First-principles data

At the revPBE level, Mg₃NiF₈ [P2/m] shows a formation energy from the elements of -3.17 eV atom⁻¹.
According to PET-OMat-S+D3(BJ) (machine-learned potential), Ga3Se2S [Cm] has an average volume per atom of 23.6 Å³ per atom.
According to DFT-LDA, Sc₂MnGeTe₅ [P3m1] has a highest spin magnetic moment among all atomic sites of 4.435 μB.
According to GGA-PBE, Bi₂SeS₂ [Pnma] has a harmonic mean of the directional hole effective masses of 1.464 m0.
According to GGA-PBEsol, the (112̄0) surface of Ti₂Co₂NiSi₄ [P3m1] (7.5 Å slab) has a work function φ of 4.35 eV.
At the GGA-PBEsol level, HfSi₃O₈ [C2/m] shows a cell parameter a of 8.568 Å, a b of 5.732 Å, a c-axis lattice parameter of 4.353 Å and an interaxial angle β in the conventional cell of 92.28 deg.
At the MACE-MPA-0 (machine-learned potential) level, the (100) surface of Sc₃Al₂N₅ [C2/m] (13.2 Å slab) shows a surface energy of 2.43 J m⁻².
According to HSE, a sheet of r-BN [R3m] (1 layer) has an IP of 6.64 eV.
According to PBE+D3(BJ), MgZn₃S₄ [P3m1] (remark: doubtful: it includes the strain energy of another functional's geometry) has a formation energy from the elements of -1.01 eV atom⁻¹.
At the PBE+rVV10L level, the neutral Cu interstitial (Cuᵢ) in W₂S₃Se [P3m1] ((0001) biaxial strain ε = +1%, 24-atom cell, relative to the pure elements) (remark: doubtful: it includes the strain energy of another functional's geometry) shows a formation energy E_f of 2.13 eV.
According to GGA-PBEsol, a film with its surfaces parallel to the (110) planes of wolfram (W) (approx. thickness 11 Å, Ti instead of the outermost W) has a mean nearest-neighbour (NN) spacing of 2.692 Å, a thickness between the outermost atoms of 8.780 Å and a nearest-neighbor distance between a substituted site and the rest of the film of 2.685 Å.
At the rVV10 level, a nanosheet of GeMoO₃ (remark: doubtful) shows a D(E) averaged from about 0.4 eV below to about 0.4 eV above EF of 0.457 states/eV per atom.
At the r2SCAN+rVV10 level, AuCd-type MoIr shows a computed band gap Eg of 0.00 eV. Experiment gives MoIr (Pmma) a band gap of 0 eV (a metal, no gap).
According to HSE06@PBE, the (100) surface of zirconium orthogermanate (ZrGeO₄) [I4̄m2] (3.9 Å slab) has a computed band gap Eg of 4.86 eV.
At the DFT-LDA level, Pb₄Zr₂TiSnO₁₂ [I4mm] (remark: doubtful: the cell and its end members may not have kept one structure) shows a mixing energy relative to Pb₂ZrTiO₆ and Pb₂ZrSnO₆ in the P4mm structure of 0.225 meV atom⁻¹.
At the GGA-PBE level, the (112̄0) surface of NiAs-type chromium(II) telluride [P6₃/mmc] (4.0 Å slab) shows a magnetic moment of 2.00 Bohr magnetons per atom.
At the LAK level, cubic perovskite calcium metastannate [Pm3̄m] shows a computed widest DOS gap near the Fermi level EF of 2.656 eV and a computed ε(lowest unoccupied) − ε(highest occupied) of 2.656 eV. Measurements on CaSnO3 (Pnma) find a band gap of 4.4 eV (powder, diffuse reflectance).
According to vdW-DF-C09, a neutral vacancy on the Mo sublattice (V_Mo) (site 1 of 2) in delta-molybdenum mononitride [P6₃mc] (periodic cell with 32 atoms) has a D(E) averaged from about 0.4 eV below to about 0.4 eV above EF of 0.437 states/eV per atom.
At the PBE+D3(BJ) level, P at the S position (P_S) in lithium gallium disulfide (LiGaS₂) [P3̄m1] (1 out of 18) (remark: doubtful: the moment doesn't fit the electron count, so bands are partly filled on this k-mesh) shows a total spin moment per cell of 0.744 μB and a highest spin magnetic moment among all atomic sites of 0.108 μB.
According to PBE+D3, In₂AlGaZn₂O₈ [R3m] (remark: doubtful: it includes the strain energy of another functional's geometry) has a formation energy from the elements of -1.92 eV atom⁻¹.
At the HSE06@PBE level, a nanosheet of Ga₆TeSe₅ [Cm] (2 layers thick) (remark: doubtful) shows a conduction band minimum below the vacuum level of 3.45 eV.
According to GGA-PBEsol, Ni₂Zn₂SbAs [P4mm] has a cell parameter a of 3.561 Å and a c-axis lattice parameter of 6.902 Å.
According to GGA-PBE, a neutral vacancy on the Mn sublattice (V_Mn) (10-fold site) in Mg₂Mn₂N [P4/mmm] (periodic cell with 30 atoms) (remark: not the ground state) has a mean outward relaxation of the nearest neighbours around the defect of 0.038 Å and a maximum atomic displacement in the host lattice of 0.083 Å.
According to r2SCAN+rVV10, the (112̄0) surface of CoNi [R3̄m] (7.3 Å slab) (remark: doubtful) has a spin polarization near the Fermi level of -73.18 %.
At the GGA-PBEsol level, MgCd₂ZnTe₄ [I4̄] shows a formation energy from the elements of -0.49 eV atom⁻¹.
According to GGA-PBE, a neutral Ni-on-Co antisite defect (Ni_Co) in CoNiCu [P3m1] (periodic cell with 27 atoms) has a D(E) averaged from about 0.4 eV below to about 0.4 eV above EF of 1.078 states/eV per atom, a spin polarization near the Fermi level of -65.61 %, a total spin moment per cell of 19.06 μB and a highest spin magnetic moment among all atomic sites of 1.769 μB.
According to GGA-PBEsol, the (110) surface of TiVMnFe [P4mm] (6.1 Å film) (remark: doubtful) has a mean nearest-neighbour (NN) spacing of 2.397 Å, a vertical distance between the film's topmost and bottommost nuclei of 4.292 Å and a shortest interatomic contact of 2.338 Å.
At the PBEsol0 level, Bi at the S position (Bi_S) in Li₄SSe [R3̄m] (1 out of 4) (remark: doubtful: the moment doesn't fit the electron count, so bands are partly filled on this k-mesh) shows a computed widest DOS gap near the Fermi level EF of 1.294 eV, a computed ε(lowest unoccupied) − ε(highest occupied) of 0.000 eV, a total spin moment per cell of 0.749 μB and a highest spin magnetic moment among all atomic sites of 0.283 μB.
At the PET-OMat-S (machine-learned potential) level, Br at the Se position (Br_Se) in SnGe₂SeTe₂ [P3m1] (1 out of 4) shows an energy of substitution of 0.16 eV.
According to DFT-LDA, Bi at the Ge position (Bi_Ge) in wurtzite SiGe [P6₃mc] (1 out of 18) has a computed ε(lowest unoccupied) − ε(highest occupied) of 0.000 eV.
At the GGA-PBEsol level, As substituting for S in RbLaS2 [R-3m] (1 in 14) shows a total spin moment per cell of 1 μB and a highest spin magnetic moment among all atomic sites of 0.442 μB.
According to r²SCAN, P at the C position (P_C) in Nb₂CSn MAX phase (1 out of 8) has a D(E) averaged from about 0.4 eV below to about 0.4 eV above EF of 0.481 states/eV per atom.